DFT results

[PET-OMat-S (machine-learned potential)] Mo2CoNiSi8 (space group #10) (remark: without LO-TO splitting): highest-frequency Γ mode without LO–TO splitting = 438 1/cm
[GW (G₀W₀@PBE)] NaAlH4 (space group I41/a), -4.5% biaxial strain in the (001) plane: calculated lowest direct bandgap = 7.016 eV
[DFT (PBEsol)] FeSi-type ruthenium monosilicide (space group #198), +3% uniaxial strain along [111]: mean atomic volume = 13.1 Å³/atom
[PBE0@PBE] ordered In1.5Al0.5O3 (space group #146), +1.2% biaxial strain in the (10-10) plane: calculated lowest direct bandgap = 3.736 eV
[PET-OMAD-S+D3(BJ) (machine-learned potential)] ordered InP0.25As0.75 (space group #35): shear modulus (VRH average) = 26.57 GPa, modulus of elasticity (Hill average) = 69.70 GPa, VRH Poisson's ratio = 0.312, Vickers hardness predicted by an empirical model = 4.012 GPa, longitudinal wave velocity of the polycrystalline aggregate = 4.177 km/s, vt (polycrystal) = 2.185 km/s
[DFT (PBEsol)] LuYGa2O6 (space group #44): lowest ω_opt(Γ) (< 0 if imaginary) = -89.00 1/cm, ⟨ε∞⟩ = 4.626, long-wavelength refractive index n∞ averaged over polarisation directions = 2.151
[DFT (PBEsol)] nickel (Ni) (space group #225), at 3 GPa: mean atomic volume = 10.2 Å³/atom [observed: Ni (Fm-3m) at ambient pressure: volume 10.94 Å³/atom (293 K, diffraction)]
[DFT (PBE)] ordered NiGe0.25Si0.75 (space group #146), -3% biaxial strain in the (0001) plane (remark: doubtful): density of electronic states g(E) within roughly 0.2 eV on either side of the Fermi level = 0.404 states/eV per atom